First-principles data

Mo2Ni3P (space group No. 194) | r2SCAN meta-GGA | formation energy -0.3 eV/atom
GeNF (space group No. 36) | r²SCAN+rVV10 | gap slope with pressure 23.3 meV/GPa | calculated gap slope with log volume -1.13 eV | calculated least direct gap slope with log volume -2.13 eV | hydrostatic bulk modulus 48.5 GPa
C16H16N2O2Pd (space group P21/c) | r²SCAN+rVV10 | electron density of states mass 5.3 m_e | effective density of conduction states at 300 K 3.1e+20 per cm³ | distance to the next conduction band 0.00 eV | hole mass 4.0 m_e | hole density of states mass 9.0 m_e | effective density of valence states at 300 K 6.8e+20 per cm³
La2Pt6Sn (space group No. 12) | r2SCAN meta-GGA | elastic constant (C44) 31.3 GPa | elastic constant (C55) 40.4 GPa | elastic constant (C66) 57.3 GPa | elastic constant (C15) 6.4 GPa | elastic constant (C25) -10.2 GPa | elastic constant (C35) 6.1 GPa
Ni5Pd3 (space group No. 123) | r2SCAN meta-GGA | magnetisation 0.53 T | spin polarisation at Fermi level -69 %
Ca2AuN (space group No. 63) | r2SCAN meta-GGA | elastic constant (C11) 120 GPa | elastic constant (C12) 34.3 GPa | elastic constant (C13) 31.7 GPa | elastic constant (C22) 112 GPa | elastic constant (C23) 47.9 GPa | elastic constant (C33) 129 GPa
Er3Pd20P6 (space group No. 225) | r2SCAN meta-GGA | colour CIELAB (L*) 74 | colour CIELAB (a*) 3 | colour CIELAB (b*) 6 | colour CIELAB (C*) 7
Zr2CrAl3 (space group No. 194) | r2SCAN meta-GGA | states at the Fermi level per eV per atom of its element (Zr 4d) 0.80 | states at the Fermi level per eV per atom of its element (Cr 3d) 0.75 | states at the Fermi level per eV per atom of its element (Al 3p) 0.17
CePuMn2As2O2 (space group No. 99) | r2SCAN meta-GGA | site moments (Ce) -0.87 μB | site moments (Pu) 4.34 μB
TlBaTaS4 (space group No. 62) | r²SCAN+rVV10 | field gradient Vzz (Tl) -3.81 ×10²¹ V/m² | field gradient's asymmetry (Tl) 0.34 | field gradient Vzz (Ba) 7.39 ×10²¹ V/m² | field gradient's asymmetry (Ba) 1 | quadrupole coupling size (Ba) 42.2 MHz | highest NQR line (Ba) 24.3 MHz
Tl2CuI2F2 (space group No. 2) | r²SCAN+rVV10 | formation energy -1.2 eV/atom
Cu2NiSi (space group No. 119) | HSE06 hybrid DFT | calculated band gap 0.0 eV
Zr4Cu2C (space group No. 227) | r2SCAN meta-GGA | states at the Fermi level per eV per atom of its element (Zr 4d) 0.87 | states at the Fermi level per eV per atom of its element (Cu 3d) 0.15 | states at the Fermi level per eV per atom of its element (C 2p) 0.056
MnRh5Ga4 (space group No. 123) | r2SCAN meta-GGA | plasma frequency 4.12 eV | rms Fermi velocity 6.89 ×10⁵ m/s | resistivity times mean free path 22.1 ×10⁻¹⁶ Ω m² | lowest plasma frequency 3.49 eV | highest plasma frequency 4.40 eV | resistivity times mean free path along best axis 19.6 ×10⁻¹⁶ Ω m²
Nb4AgAu5 (space group No. 123) | r2SCAN meta-GGA | colour CIELAB (L*) 82 | colour CIELAB (a*) 0.00 | colour CIELAB (b*) 9 | colour CIELAB (C*) 9
CmZnSbO (space group P4/nmm) | r2SCAN meta-GGA | quadrupole coupling size (Sb) 76.1 MHz | highest NQR line (Sb) 22.8 MHz | field gradient Vzz (O) -0.35 ×10²¹ V/m² | field gradient's asymmetry (O) 0.00 | quadrupole coupling size (O) 0.218 MHz | highest NQR line (O) 0.065 MHz
Au3SnBi3 (space group No. 148) | r²SCAN+rVV10 | electrons per atom (filled shells, Bi 6s) 1.9 | band centre from the Fermi level (filled shells, Bi 6s) -11.04 eV | electrons per atom (filled shells, Bi 6p) 3.2 | band centre from the Fermi level (filled shells, Bi 6p) -3.10 eV
BaZrF6 (space group No. 166) | r2SCAN meta-GGA | electron density of states mass 14 m_e | effective density of conduction states at 300 K 1.3e+21 per cm³ | distance to the next conduction band 0.00 eV | hole mass 3.3 m_e | hole density of states mass 4.1 m_e | effective density of valence states at 300 K 2.1e+20 per cm³
gamma''-NbNi3 (space group No. 139) | r2SCAN meta-GGA | volume 12 Å³/atom; vs expt.: volume 12.14 Å³/atom (diffraction)
CuAu8In2 (space group C2/m) | r2SCAN meta-GGA | states at the Fermi level 0.27 per eV per atom
CaGe2P2 (space group No. 105) | r2SCAN meta-GGA | hole mass (in the ab plane) 0.33 m_e | hole mass (along c) 0.35 m_e
Te2SO7 (space group No. 31) | r²SCAN+rVV10 | electron mass within layers 0.66 m_e | electron density of states mass 1.7 m_e | effective density of conduction states at 300 K 5.6e+19 per cm³ | distance to the next conduction band 0.04 eV | hole mass 2.5 m_e | hole mass within layers 1.9 m_e
WRh5Ir4 (space group No. 1) | r2SCAN meta-GGA | resistivity times mean free path along worst axis 9.97 ×10⁻¹⁶ Ω m²
CsBC2F8 (space group No. 11) | r2SCAN meta-GGA | hole mass (at 2° from a) 4.5 m_e | hole mass (along b) 25 m_e
SrLaIn2 (space group No. 123) | r2SCAN meta-GGA | resistivity times mean free path along worst axis 23.6 ×10⁻¹⁶ Ω m²
Cs3Y2USe6 (space group No. 12) | r²SCAN+rVV10 shifted to the HSE06 gap | calculated onset above band gap 0.03 eV | onset of direct absorption at 10 per μm 3.90 eV | direct absorption at 589 nm 3.4 per μm | efficiency of an ideal solar cell 0.5 μm thick by direct absorption 30.6 %
SrBe6ON4 (space group C2/c) | r2SCAN meta-GGA | nearest neighbours (Be–O) 1.56 Å | nearest neighbours (Be–N) 1.66 Å | nearest neighbours (Sr–O) 2.61 Å
BaBi2CuS4 (space group No. 63) | r²SCAN+rVV10 | nearest neighbours (Cu–S) 2.37 Å | nearest neighbours (Bi–S) 2.73 Å | nearest neighbours (Ba–S) 3.21 Å
Ti6IrN (space group No. 2) | r2SCAN meta-GGA | mean Bader basin volume (Ti) 12.9 Å³ | mean Bader basin volume (Ir) 30.1 Å³ | mean Bader basin volume (N) 11.1 Å³
BaLa3S4 (space group No. 194) | r²SCAN+rVV10 | electrons per atom (filled shells, Ba 5p) 6.0 | band centre from the Fermi level (filled shells, Ba 5p) -14.31 eV | electrons per atom (filled shells, La 5d) 2.1 | electrons per atom (filled shells, La 4f) 0.2 | band centre from the Fermi level (filled shells, La 4f) -2.61 eV | electrons per atom (filled shells, S 3p) 4.7
NiSeS (space group No. 156) | r²SCAN+rVV10 | interband ε2 (3 eV) 7.8 | interband ε2 (5 eV) 5.6
CaYAuIn (space group No. 99) | r2SCAN meta-GGA | field gradient Vzz (In) -10.1 ×10²¹ V/m² | field gradient's asymmetry (In) 0.00 | quadrupole coupling size (In) 188 MHz | highest NQR line (In) 31.3 MHz